Computed values

| Crystal | Space group | measured | Functional | Remark | ΔEf [eV/atom] |
|---|---|---|---|---|---|
| GeKP | P63mc, No. 186 | - | r2SCAN | - | -0.38 |
| As3B7P2Sb2 | R3m, No. 160 | - | r2SCAN | - | 0.01 |
| Ru3Ta4W | I4/mmm, No. 139 | - | r2SCAN-L | - | -0.31 |
| CdGeIn2O6 | R-3, No. 148 | - | optB88-vdW | doubtful: it includes the strain energy of another functional's geometry | -1.62 |
| Rh2Zn | Fd-3m, No. 227 | - | PET-OMat-S (machine-learned potential) | - | 0.13 |
| Pb2As2STe4 | R3m | - | rVV10 | - | -0.17 |
| ordered MgSe0.4Te0.6 | R3m, No. 160 | - | MS1 | - | -1.10 |
| CaNiCu | Imma | - | r2SCAN | - | -0.11 |
| CaMgRb2Sb2 | P-4m2, No. 115 | - | optB88-vdW | doubtful: it includes the strain energy of another functional's geometry | -0.85 |
| YSc3GaN5 | R3m | - | r2SCAN | - | -1.69 |
| ordered Cd0.5Zn0.5Se | I-42d, No. 122 | - | PET-OMAD-S (machine-learned potential) | - | -0.62 |
| ZrV5Sn2 | P-4m2 | - | PET-OMat-S (machine-learned potential) | - | -0.04 |
| C3Hf2Mo | P-3m1, No. 164 | - | PBEsol | - | -0.68 |
| CaCuGe | P-6m2, No. 187 | - | r2SCAN+SOC | - | -0.50 |
| TiIr | Pm-3m | - | LDA | doubtful: it includes the strain energy of another functional's geometry | -0.78 |
| GaZr3 | P63/mmc, No. 194 | - | HSE06 | - | -0.33 |
| Ba2F2Te2Zn | P-4m2, No. 115 | - | SevenNet-0 (machine-learned potential) | - | -2.34 |
| Ag2S2SnTe2Zn | Fmm2, No. 42 | - | PBEsol | - | -0.23 |
| C4CaMg | Cmmm, No. 65 | - | PBEsol | - | 0.30 |
| In2TiO5 | Cmcm | - | PBEsol | - | -2.14 |
| BiBr6HgRb | P312, No. 149 | - | PBEsol | - | -1.01 |
| Ga2Al2AsSb3 | P3m1 | - | PBEsol | - | -0.13 |
| Mg2Bi3As | C2 | - | TPSS | doubtful: it relaxed to a cell whose proportions differ from the given one's by over 8% | -0.14 |
| Be3CdSeTe3 | R3m | - | SevenNet-l3i5 (machine-learned potential) | - | -0.40 |
| CoCu2HfSe4 | I-42m, No. 121 | - | SCAN+rVV10 | doubtful: it includes the strain energy of another functional's geometry | -0.55 |
| CrSn2 | I4/mmm, No. 139 | - | r2SCAN | - | 0.56 |
| B2NbTi2 | P4/mbm, No. 127 | - | rev-vdW-DF2 | - | -0.58 |
| Bi3Cs4N4Sb | Cm, No. 8 | - | r2SCAN | - | -0.32 |
| AlGa3N3P | Pm, No. 6 | - | rVV10 | doubtful: it includes the strain energy of another functional's geometry | -0.52 |
| GeZr3 | Pm-3m, No. 221 | - | PBEsol | - | -0.43 |
| Br4ClIZr2 | Pm, No. 6 | - | rVV10 | - | -1.65 |
| IrGe | Pnma | formation enthalpy -66.2 kJ/mol (by direct synthesis calorimetry) | SevenNet-0 (machine-learned potential) | - | -0.35 |